Simulation summary

ordered MgGe0.5Si0.5 (#38); PBEsol; volume per atom 19 Å³ per atom
Mg3ZnO4 (P3m1); r2SCAN; volume per atom 12 Å³ per atom
CaPd2Sn (#166); BEEF-vdW; volume per atom 22 Å³ per atom
GeSi3 (P2/m), -0.5% biaxial strain in the (010) plane; optB88-vdW; volume per atom 21 Å³ per atom
Cs2ScO6Cl (#225); PBEsol; volume per atom 14 Å³ per atom
In4Te3 (R-3m); HSE06; volume per atom 31 Å³ per atom; vs experiment: In4Te3 (Pnnm): volume 31.62 Å³/atom (diffraction)
Rh4Co (#87); MACE-MPA-0 (machine-learned potential); volume per atom 14 Å³ per atom
Ba2Cu3 (#166); BEEF-vdW; volume per atom 30 Å³ per atom